At the SevenNet-0 (machine-learned potential) level, LaBiFe2O6 [R3] (+1% biaxial strain in the (0001) plane) shows a cell volume per atom of 12.9 Å3/atom.
According to DFT (PBE), ordered Ta<sub>0.5</sub>Nb<sub>0.5</sub>N [Fdd2, orthorhombic] has a DOS within ~0.4 eV of E<sub>F</sub> of 0.183 states/eV per atom.
According to B3LYP, VY<sub>2</sub>PO<sub>8</sub> [I-4m2, tetragonal] (ε<sub>biax</sub> = -3% in the (001) plane, all other strains zero) has a calculated direct band gap of 4.955 eV.
At the optB88-vdW level, ordered SnS<sub>1.5</sub>Se<sub>0.5</sub> [P3m1, trigonal] shows a calculated direct band gap of 0.869 eV.
At the SevenNet-0 (machine-learned potential) level, TiRuPb<sub>2</sub>O<sub>6</sub> [I4/m, tetragonal] shows a lowest zone-center optical phonon frequency (negative if imaginary) of -64.45 1/cm.
According to BLYP, YSc3Al3N7 [R3m] (remark: doubtful: the gap is so narrow that the bands may be inverted) has an effective mass of electrons of 0.36 mₑ.
At the DFT (PBEsol) level, ZnGaAlO4 [Imma] shows a θ<sub>D</sub> from the mean sound velocity of 638.2 K.
According to PET-OMat-S (machine-learned potential), ordered Sn<sub>0.5</sub>Si<sub>0.5</sub>C [P6<sub>3</sub>mc, hexagonal] (uniaxially strained by -1% along [0001]) has a cell volume per atom of 13.3 Å3/atom.
At the rVV10 level, ordered W<sub>0.25</sub>Mo<sub>0.75</sub>Te<sub>2</sub> [Imm2, orthorhombic] (remark: without LO-TO splitting) shows a highest optical phonon frequency at Γ of 271 1/cm.
According to hybrid DFT (HSE06), Cr<sub>2</sub>Se<sub>3</sub> [R-3, rhombohedral] has a magnetic moment of 0.00 μ_B/atom.
In experiments on Ga3AlN4 (alloy, P63mc), the band gap is 3.95 eV (film, 106 nm, 300 K, spectroscopic ellipsometry). According to HSE06@PBE, Ga3AlN4 [Pm] (Pm order with 38% unlike pairs) has a calculated bandgap energy of 3.72 eV.
At the DFT (r2SCAN) level, Cu<sub>3</sub>Ir [Cmmm, orthorhombic] (pressure: 4 GPa) shows a lattice parameter along the a axis of 2.669 Å, a unit-cell parameter b of 4.379 Å, a lattice constant c of 8.492 Å, a density of 12.81 g/cm^3, a nearest-neighbor distance averaged over all atoms of 2.463 Å and a smallest first-neighbour distance of iridium of 2.564 Å.
At the DFT (LDA) level, an atomically thin sheet of SnO (uniaxial strain of -1.5% parallel to the shortest primitive vector) shows an electron affinity χ of 2.74 eV.
According to GFN1-xTB (tight binding), ordered Sn<sub>0.5</sub>Ge<sub>0.5</sub> [R-3m, rhombohedral] has a shear modulus (VRH average) of 16.20 GPa, a VRH Young's modulus of 44.19 GPa, a C<sub>11</sub> of 71.19 GPa, a C<sub>12</sub> of 47.64 GPa, a C<sub>13</sub> of 38.93 GPa and a C<sub>33</sub> of 96.45 GPa.
Experiment gives SnSrO3 (Pnma) a band gap of 4.1 eV. At the GW (G0W0 from PBEsol) level, SnSrO<sub>3</sub> [P4/mbm, tetragonal] shows a calculated bandgap energy of 2.74 eV.
According to DFT (PBE), Fe<sub>3</sub>Cr [P4/mmm, tetragonal] (remark: doubtful) has a cell volume per atom of 11.5 Å3/atom.
At the DFT (PBE) level, GaNiRuTi [P4mm, tetragonal] (remark: doubtful) shows a mean carrier speed at the Fermi energy of 3.624 10⁵ m/s.
According to DFT (r2SCAN), Sc<sub>5</sub>YN<sub>6</sub> [Pmmm, orthorhombic] (-3% (001) biaxial strain) has a largest N–ligand distance in the first coordination shell of 2.358 Å and an out-of-plane strain ε<sub>⊥</sub> for the (001) orientation of 1.526 %.
At the PET-OMat-S+D3(BJ) (machine-learned potential) level, ordered Sc<sub>0.5</sub>In<sub>0.5</sub>N [R3m, rhombohedral] shows a B<sub>0</sub> of 133 GPa.
At the PET-OMat-S (machine-learned potential) level, Rh<sub>2</sub>LiAs [Fm-3m, cubic] (pressure: 3 GPa) shows a cell volume per atom of 12.8 Å3/atom.
At the rSCAN level, RuTiBa<sub>2</sub>O<sub>6</sub> [P4/mmm, tetragonal] (ε<sub>biax</sub> = +1.5% in the (100) plane, all other strains zero) (remark: doubtful) shows a maximum spin magnetic moment on a single atom of 0.056 Bohr magnetons.
At the DFT (PBEsol) level, Ruddlesden–Popper FeSr<sub>2</sub>O<sub>3</sub>F (alternating spin-up and spin-down (001) planes) shows a magnetic moment of 0.00 μ_B/atom.
Experiment gives unstrained Au6Cs4S5 (P31m) a volume of 32.04 Å³/atom (diffraction). At the DFT (PBEsol) level, Au<sub>6</sub>Cs<sub>4</sub>S<sub>5</sub> [P31m, trigonal] (+3% (0001) biaxial strain) shows a cell volume per atom of 33.1 Å3/atom.
According to DFT (r2SCAN), Ga<sub>2</sub>InScO<sub>6</sub> [R3, rhombohedral] (+1.5% (0001) biaxial strain) has a calculated direct band gap of 3.122 eV.